Formula  Space group  Case  Functional  Average volume per atom [Å³/atom]  observed
TiIn2C  P4/nmm  -  r2SCAN meta-GGA  18.3  -
tetragonal Mn2CoZn  P4/nmm  -  r2SCAN meta-GGA  13.1  -
hexagonal FeRu  P6_3/mmc  -  DFT (PBEsol)  12.0  -
hexagonal BaSrRuNbO6  P6_3/mmc  -  r2SCAN meta-GGA  13.2  -
ZrFeSn2  Pmma  -  r2SCAN meta-GGA  20.3  -
trigonal CaAl4As4S  P3m1  -  r2SCAN meta-GGA  23.1  -
rhombohedral Cu2AgP2  R-3m  -  r2SCAN+rVV10  15.8  -
monoclinic copper(II) selenide  P2_1/c  -  r2SCAN+rVV10  18.6  CuSe (P63/mmc): volume = 19.31 Å³/atom (diffraction)
tetragonal V2FeIr  P4/nmm  -  r2SCAN meta-GGA  13.1  -
HfCuAg2  Fm-3m  -  r2SCAN meta-GGA  16.8  -
orthorhombic Be3SiB2  Pnma  -  r2SCAN meta-GGA  8.6  -
Ti2Ru2Si  R3m  -  r2SCAN meta-GGA  13.9  -
cubic CoPdAu6  Fm-3m  -  DFT (PBEsol)  16.0  -
cristobalite-type boron phosphate  I-4  -  PBE0  10.7  volume = 10.38 Å³/atom (diffraction)
LaBiPtO5  Cc  no spin  r2SCAN+rVV10  14.2  -
zinc silicate-III  -  -  DFT (PBEsol)  12.4  Zn2SiO4 (R-3): volume = 12.46 Å³/atom (diffraction)
monoclinic Tl2Sn2TaO5  P2_1/c  -  r2SCAN meta-GGA  17.8  -
monoclinic Ga8C  C2/m  -  r2SCAN meta-GGA  18.4  -
trigonal Na3Os5Pb2  P-3m1  -  r2SCAN meta-GGA  22.9  -
monoclinic Ca5Zr3Ge6SiTeO28  Pm  -  r2SCAN meta-GGA  10.8  -
orthorhombic SrAu5Al2As  Pmm2  -  r2SCAN meta-GGA  19.6  -
cubic Fe4Co8Al3P  Pm-3m  -  r2SCAN meta-GGA  11.2  -
triclinic PtInS4  P-1  -  r2SCAN+rVV10  21.8  -
trigonal Ba2HfNbTe6  P3  -  r2SCAN meta-GGA  34.7  -
Pt2VGa  I4/mmm  -  r2SCAN meta-GGA  14.6  -
rhombohedral Ca2Pd2O5  R-3m  -  r2SCAN meta-GGA  13.7  -
monoclinic ThZrNbSb  P2_1/m  -  r2SCAN meta-GGA  25.0  -
orthorhombic Cs2CoO3  Cmcm  -  HSE06 hybrid DFT  22.7  -
orthorhombic InNbF8  Cmmm  -  r2SCAN+rVV10  13.0  -
ThTi6N2  C2/m  -  r2SCAN meta-GGA  16.1  -
trigonal AuZn  P31m  -  r2SCAN meta-GGA  15.7  AuZn (Pm-3m): volume = 15.58 Å³/atom (diffraction)
monoclinic TiWN3  C2/m  -  r2SCAN meta-GGA  11.0  -